Calculated properties

| compound | symmetry | case | lab value | theory | remark | V_RPBE [Å3/atom] | ΔEf (RPBE) [eV/atom] |
|---|---|---|---|---|---|---|---|
| Na2SO3 | P-3 | compare: mixture | volume 13.10 Å³/atom (diffraction), formation enthalpy -1100.8 kJ/mol (298 K) | RPBE | - | 14.80 | -1.537 |
| BaGe6 | R-3c | compare: mixture | BaGe6 (Cmcm): volume 22.73 Å³/atom (293 K, diffraction) | RPBE | - | 26.89 | -0.110 |
| Na3La3Mo20S46 | P1 | compare: mixture | - | RPBE | - | 26.08 | -0.955 |
| Bi₉Mg₁₄PmSn | P1̄, no. 2 | compare: mixture | - | RPBE | 4f levels left out | 32.87 | -0.234 |
| Ca₂(OH)₄·3H₂O | C2, no. 5 | compare: mixture | - | RPBE | - | 10.56 | -1.350 |
| Ac₃Te₆Y | R3̄c, no. 167 | compare: mixture | - | RPBE | - | 37.36 | -1.514 |
| I-Cu₂S₄W | - | compare: mixture | - | RPBE | - | 30.44 | -0.476 |
| FrI₄LiMg | I222, no. 23 | compare: mixture | - | RPBE | - | 56.86 | -1.277 |